Calculated properties

Within GGA-PBE, gamma-titanium monoaluminide is found to have a volume of 16 Å³/atom.
ZnCdTe2 (space group P-4m2) (+2.4% biaxial strain in the (001) plane) was studied in PBEsol+D3(BJ)+U, where its elastic strain energy equals 5.142 meV/atom and its average in-plane stress (tensile positive) equals 1.125 GPa.
trigonal SbBN2 (space group P3m1) was studied in PBE+D2 (remark: doubtful: it includes the strain energy of another functional's geometry), where its formation enthalpy equals 0.4 eV per atom.
Within GGA-PBEsol, monoclinic Sn4GePb7 (space group Cm) is found to have a theoretical band gap of 0.0 eV.
In the lab, Ta (P-421m) shows a volume of 18.44 Å³/atom (295 K, diffraction). hcp tantalum metal was studied in EAM (force field) (remark: doubtful: it relaxed to a cell whose proportions differ from the given one's by over 8%), where its volume equals 19 Å³/atom.
Within MACE-MPA-0 (machine-learned potential), K4Br3Cl (space group Im-3m) is found to have a polycrystalline longitudinal sound velocity of 2.760 km/s, an aggregate shear-wave velocity VS of 1.488 km/s and an elastic-constant Debye temperature TD of 156.0 K.
Within GGA-PBEsol, orthorhombic In8SeS4Te3 (space group Cmm2) (+0.75% uniaxial strain along [001]) is found to have a distance from In to its farthest first-shell neighbor of 4.257 angstrom and a strain averaged over the two transverse directions of -0.123 %.
Within SevenNet-0 (machine-learned potential), orthorhombic intermetallic CoNiSn2 (space group Pmma) is found to have a lowest q = 0 optical phonon frequency ν_opt (minus sign if imaginary) of 53.10 cm-1.